Calculated properties

- ZrSn2S4 (No. 12): a learned potential, which relaxed it where DFT didn't average atomic volume at the MLIP-relaxed geometry 26.25 A^3/atom, formation energy of the structure optimised solely with a machine-learnt potential -1.029 eV/atom, MLIP hull distance at the MLIP-optimized geometry 42 meV per atom
- Mg2HfTa6O11 (No. 164), (02-21) surface: r2SCAN meta-GGA (remark: may be polar) specific surface energy 1.8 J/m²
- H|Si4|CH3 at +1% strain with 17×10¹² electrons per cm²: LDA (rigid bands) Stark shift of the band gap -41 meV, gate electrode voltage 1.79 V, capacitance-equivalent thickness t_CET 1.76 nm
- SrLa4Y5 (No. 187): DFT (PBE) net spin moment 0.0 μB/atom
- Li-doped SnSe (10^17.5 cm⁻³) grown at 450 °C with an anion share of 1: r2SCAN log₁₀(p/cm⁻³) 19.88, log₁₀(compensating charge density/cm⁻³) 12.87, solute supersaturation Δμ -0.391 eV
- ZrCu2P2 (No. 164): r2SCAN meta-GGA enthalpy of formation -0.8 eV/atom
- RbNdTe4 (No. 125): r2SCAN+rVV10 mean atomic volume 36 A^3/atom [observed: volume = 36.10 Å³/atom (diffraction)]
- cubic perovskite CsPbF3: r2SCAN meta-GGA crystallographic density Dx 5.84 g/cm3, decomposition energy (negative if stable) 12 meV per atom, E_coh per atom 3.92 eV/atom [observed: density = 6 g/cm³]
- RhSbF8 (P-1), (001) surface: r2SCAN+rVV10 specific surface energy 0.1 J/m²
- CaPt (No. 221), (211) surface: r2SCAN meta-GGA specific surface energy 1.0 J/m²
- Ca2Pd2Cd (Immm): r2SCAN meta-GGA enthalpy of formation -0.7 eV/atom
- SiGe alloy (Ge fraction: 28%, dopant: Ga, doping level: 10^19.45/cm³, growth temperature: 700 °C): r2SCAN log₁₀(p/cm⁻³) 19.45, acceptor ionisation energy 0.0310 eV, solute supersaturation Δμ -0.280 eV